- monoclinic Zn3Ta2O8 [C2/c]: evGW0 computed band gap 6.14 eV [measured: band gap = 4.5 eV (powder, UV-Vis diffuse reflectance)]
- Cu4ZnAl5 [P-3m1]: r2SCAN volume 14.4 Å³ per atom
- TbAgSe2 [I41md]: r2SCAN, averaged at 300 K, over all directions average effective mass of holes 0.48 m0
- tetragonal ditantalum boride [I4/m]: r2SCAN volume 13.6 Å³ per atom [measured: Ta2B (I4/mcm): volume = 13.56 Å³/atom (diffraction)]